Simulation summary

- Np$_2$Se$_5$ (P4$_2$/nmc): rVV10 (remark: doubtful: the k-mesh, or the interpolation on it, may be too coarse) highest spin moment of any atom 3.190 Bohr magnetons
- Li$_2$RuBr$_6$ (R$\bar{3}$): LDA highest spin moment of any atom 1.232 Bohr magnetons
- CoTcCl$_6$ (P$\bar{3}$1m): MGGAC highest spin moment of any atom 2.629 Bohr magnetons
- InZnVF$_6$(11$\bar{2}$0) surface (P312), 5.3-Å-thick slab: PBEsol highest spin moment of any atom 1.520 Bohr magnetons
- double perovskite Sr2CoMoO6 (No. 87): HSE06 highest spin moment of any atom 2.705 Bohr magnetons
- HfVO$_4$(100) surface (C2/m), 18.1-Å-thick slab: r²SCAN highest spin moment of any atom 0.798 Bohr magnetons
- hexagonal AlMnLa<sub>3</sub>S<sub>7</sub> (P6<sub>3</sub>): PBEsol (remark: not the ground state) highest spin moment of any atom 4.176 Bohr magnetons
- Cu$_2$MnSiSe$_4$ (I$\bar{4}$2m): PBEsol highest spin moment of any atom 4.167 Bohr magnetons
- Cr$_4$AgZnS$_8$ (F$\bar{4}$3m): HISS highest spin moment of any atom 2.952 Bohr magnetons
- K$_2$TiFeO$_6$ (P4mm): r²SCAN highest spin moment of any atom 2.115 Bohr magnetons
- K5CoSeO2 (P4/mmm): GAM highest spin moment of any atom 1.916 Bohr magnetons
- beta-Mn$_2$V$_2$O$_7$: HSE06 highest spin moment of any atom 4.383 Bohr magnetons [experimental value: Mn2V2O7 (alpha, triclinic, P-1): ordered moment = 5.19 μB (single crystal, for Mn, 4 K, single-crystal neutron diffraction refinement)]